NaCd4P3 in R-3m, no. 166 / r2SCAN / density: 5.15 g/cm³ / energy above competing phases: -5 meV/atom / cohesive energy: 2.21 eV/atom
BaFe2O4 in I-4, transition: Curie / r2SCAN linear response / Curie-Weiss temperature by linear response: -1451 K / magnon bandwidth by linear response: 177 meV
Mg2CoO4 in Fd-3m, no. 227 / r2SCAN+U / formation energy: -2.06 eV/atom
K2CoPdF6 in P4/mmm, no. 123 / r2SCAN linear response / magnon bandwidth by linear response: 339 meV / Curie-Weiss temperature by linear response: -436 K / magnon speed by linear response: 41.4 km/s
K2NaSbS3 in Cc, no. 9 / r2SCAN / density: 2.68 g/cm³ / energy above competing phases: 33 meV/atom / cohesive energy: 3.12 eV/atom
K2Ga2O(BO3)2 in P321, no. 150 / HSE06 / calculated band gap: 5.66 eV
Ta3WNi4 in P4/mmm, no. 123 / r2SCAN / formation energy: -0.24 eV/atom
PdTiF6 in R-3, no. 148, transition: Néel / PBE linear response, Monte Carlo / Néel temperature by linear response: 47 K
cubic Rb2S / r2SCAN+rVV10 / bulk modulus: 19 GPa
CrHfS3 in Pna2_1, no. 33 / r2SCAN / volume: 19.4 Å³/atom
YCuSi in P6_3/mmc, no. 194 / PBE / bulk modulus: 95 GPa
NH4PCl4 in C2/m, no. 12 / r2SCAN / calculated least direct gap: 3.73 eV
Cu8B24S13 in P1, no. 1 / DD-r2SCANH with spin-orbit coupling / calculated band gap: 2.05 eV
ThOTe in P4/nmm, no. 129 / r2SCANh / formation energy: -2.96 eV/atom
FeGa2SiO6 in P-1, no. 2 / PBE / volume: 10.8 Å³/atom
beta-SrCN2 / r2SCAN / formation energy: -0.98 eV/atom; vs experiment: SrCN2 (phase not stated): formation enthalpy -72.5 kcal/mol (298 K)
cubic double perovskite Ba2GdRuO6 / r2SCAN / largest atomic moment: 6.82 μB / magnetisation: 0.00 T
Li2BeH4 in I-42d, no. 122 / PBE / volume: 8.7 Å³/atom; vs experiment: Li2BeH4 (P21/c): volume 8.76 Å³/atom (293 K, diffraction)
PtC2O2Cl2 in Cmcm, gap: HSE06, wavelength: 589, thickness: 500 / r2SCAN+D4 with independent particles and HSE06's gap, at long wavelengths / long-wave refractive index by independent particles: 1.78 / long-wave birefringence by independent particles: 0.248
ZrCoGeH in P4/nmm, no. 129 / r2SCAN / calculated band gap: 0.00 eV
Cu2PO4 in I-42m / vdW-DF3-opt2 / density: 4.45 g/cm³ / states at Fermi level: 0.297 per eV per atom
NbBe2H9 in P-6 / r2SCAN / formation energy: -0.01 eV/atom
BaPtSi in P-6m2 / r2SCAN / formation energy: -0.89 eV/atom
Ag7ZrF15 in Cm, no. 8 / HSE06 / volume: 15.5 Å³/atom
IrTeI in Pnma, no. 62 / r2SCAN+D4 / net magnetic moment: 0.00 μB/atom
Rb2MnF4 in I4/mmm / r2SCAN+rVV10 / density: 4.14 g/cm³ / cohesive energy: 4.25 eV/atom; vs experiment: density 3.987 g/cm³ (K2NiF4 type, X-ray density)
BaCa(CO3)2 in R-3, no. 148 / HSE06 / calculated least direct gap: 6.69 eV
Y2Te3 in R-3m, no spin / r2SCAN+rVV10 / volume: 34.6 Å³/atom
Cs4NiO2Br3 in P2_1/m, no. 11 / r2SCAN+U / formation energy: -1.67 eV/atom
AgCrP2S6 in P2/c, no. 13 / r2SCAN / largest atomic moment: 2.72 μB / magnetisation: 0.00 T / lead of parallel spins over the best other order: -26 meV per magnetic atom
SmIrSi3 in I4mm, no. 107 / r2SCAN / density: 8.14 g/cm³ / energy above competing phases: -25 meV/atom / states at Fermi level: 0.27 per eV per atom
LiMnS2 in C2/m, no. 12 / r2SCAN / largest atomic moment: 3.60 μB / magnetisation: 0.00 T / size of the spin polarisation at Fermi level: 0.0 %